Compound	Symmetry	Case	Method	Remark	Result	experimental value
lanthanum yttrium copper oxide (LaYCu2O4)	P-3m1	1/1 superlattice	SevenNet-l3i5 (machine-learned potential)	-	cell volume per atom 17.1 A^3/atom	-
ruthenium(IV) oxide (RuO2)	P42/mnm	biaxial ε_∥ = -0.75%, (001) plane	DFT-PBEsol	-	cell volume per atom 10.2 A^3/atom	unstrained RuO2 (P42/mnm): volume = 10.46 Å³/atom (diffraction)
AgCd2GaO4	Pmn21	-	HISS	doubtful	orientationally averaged effective hole mass (harmonic average) 3.552 m₀	-
intermetallic Al3CoNi2	P4/mmm	-	PET-OMat-S (machine-learned potential)	-	lowest Γ-point phonon frequency excluding acoustic modes (imaginary reported as negative) 143.9 1/cm	-
Ca5SeS3Te	Cm	-	DFT-PBEsol	-	lowest Γ-point phonon frequency excluding acoustic modes (imaginary reported as negative) 77.78 1/cm; average ε_∞ 5.706; orientationally averaged refractive index in the long-wavelength limit 2.389	-
Mg2Zn2STe2Se	Pm	-	DFT-PBEsol	-	lowest Γ-point phonon frequency excluding acoustic modes (imaginary reported as negative) 37.81 1/cm	-
In3Ga3As4Bi2	P3m1	-	DFT-r2SCAN	without LO-TO splitting	highest optical phonon frequency at Γ 248 1/cm	-
intermetallic CoCu7	Fm-3m	-	HSE12	not the ground state; doubtful	cell volume per atom 12.1 A^3/atom	-
zinc-blende Si0.5Ge0.5	F-43m	-	PBE0-1/3	-	computed lowest direct band-gap energy E_dir 3.833 eV	-
orthorhombic ZnSiN2	Pna21	+5.4% shear strain between [001] and [100]	DFT-HSE06	-	computed lowest direct band-gap energy E_dir 5.087 eV	-
yttrium indium aluminum nitride (YInAl2N4)	I-4	biaxial ε_∥ = +1.5%, (001) plane	DFT-r2SCAN	-	strain energy 2.064 meV atom⁻¹; half-trace of the in-plane stress tensor (compression negative) 1.631 GPa	-
ruthenium copper nickel phosphide (Ru4Cu3NiP4)	P-43m	-	BEEF-vdW	doubtful	electronic DOS in a window of about ±0.4 eV centered on the Fermi energy 0.443 states/eV per atom	-
intermetallic Ta6W4CuRh	I4/mmm	-	DFT (LDA)	doubtful: it includes the strain energy of another functional's geometry	heat of formation -0.08 eV per atom	-
GaAl3P2As2	Pmm2	under 3 GPa pressure	DFT-HSE06	-	computed lowest direct band-gap energy E_dir 2.064 eV	-
intermetallic PdAg5	Cmmm	+2.4% (100) biaxial strain, out-of-plane dimension fixed	EAM (force field)	-	lowest Γ-point phonon frequency excluding acoustic modes (imaginary reported as negative) 74.96 1/cm	-
sodium lithium beryllium phosphide (NaLiBe2P2)	P-3m1	-	DFT-PBEsol	-	C13 15.85 GPa; C33 53.02 GPa; C44 24.93 GPa; VRH Poisson's ratio 0.191; longitudinal wave velocity of the polycrystalline aggregate 7.483 km s⁻¹; polycrystalline transverse sound velocity 4.623 km s⁻¹	-
LiLa2CuO2S2	P-4m2	biaxial ε_∥ = -1.6%, (100) plane	DFT-r2SCAN	-	cell volume per atom 16.7 A^3/atom	-
CdZn3Te2Se2	Amm2	-	DFT (LDA)	-	maximum phonon frequency at Γ (simulation cell) 202.5 1/cm	-
KFeO6Cl	P312	-	DFT-HSE06	-	computed band gap 3.10 eV	-
intermetallic BaY3	P4/mmm	-	DFT-HSE06	doubtful: it includes the strain energy of another functional's geometry	heat of formation 0.20 eV per atom	-
MgTiIrAl	F-43m	+2.4% biaxial strain in the (001) plane, other dimensions held	DFT-PBEsol	-	strain energy 16.75 meV atom⁻¹; half-trace of the in-plane stress tensor (compression negative) 7.265 GPa	-
Ta2AuAl	Cmm2	-	DFT-PBEsol	-	electronic DOS in a window of about ±0.2 eV centered on the Fermi energy 0.512 states/eV per atom; mean magnitude of the group velocity on the Fermi surface 3.998 10⁵ m/s; G_VRH 42.32 GPa; Young's modulus (Voigt–Reuss–Hill average) 117.8 GPa; direction-averaged Drude plasma frequency 4.139 eV; direction-averaged ρλ 15.52 10⁻¹⁶ Ω m²	-
In2B2PSb3	P3m1	-	DFT-PBEsol	-	electronic DOS in a window of about ±0.2 eV centered on the Fermi energy 0.196 states/eV per atom; G_VRH 27.73 GPa; Young's modulus (Voigt–Reuss–Hill average) 72.93 GPa; C11 94.21 GPa; C12 38.96 GPa; C13 48.75 GPa	-
ruthenium copper platinum oxide (Ru2CuPtO8)	Immm	-	PET-OMat-S (machine-learned potential)	without LO-TO splitting	highest optical phonon frequency at Γ 700 1/cm	-
Ca2IrZnC	P4/mmm	-	PET-OMat-S (machine-learned potential)	-	C44 25.90 GPa; VRH Poisson's ratio 0.264; longitudinal wave velocity of the polycrystalline aggregate 4.701 km s⁻¹; polycrystalline transverse sound velocity 2.663 km s⁻¹; θ_D from elastic constants 323.7 K	-
ScInN2	I41/amd	-0.75% biaxial strain in the (001) plane	DFT-PBEsol	-	computed band gap 1.45 eV	-
Al5N2P2As	R3m	-3% strain along the [1-100] axis, no transverse cell relaxation	DFT-PBEsol	without LO-TO splitting	highest optical phonon frequency at Γ 709 1/cm	-
lithium metal (Li)	Im-3m	-	SCAN	-	cell volume per atom 21.0 A^3/atom	volume = 21.05 Å³/atom (20 K, diffraction)
BaMgAg2V2O8	P-3	-	PBEsol+U	-	cell volume per atom 13.5 A^3/atom	-
BaHfSb2O8	C2/m	keeping the BaHfAs2O8 lattice	evGW@r²SCAN	-	computed band gap 5.31 eV	-
MgScNO	P4/mmm	under 5 GPa pressure	PET-OMAD-S (machine-learned potential)	without LO-TO splitting	highest optical phonon frequency at Γ 560 1/cm	-
strontium palladium platinum oxide (SrPdPt2O6)	Cmmm	-	SevenNet-0 (machine-learned potential)	-	G_VRH 49.58 GPa; Young's modulus (Voigt–Reuss–Hill average) 135.4 GPa; VRH Poisson's ratio 0.365; longitudinal wave velocity of the polycrystalline aggregate 5.154 km s⁻¹; polycrystalline transverse sound velocity 2.377 km s⁻¹; θ_D from elastic constants 340.2 K	-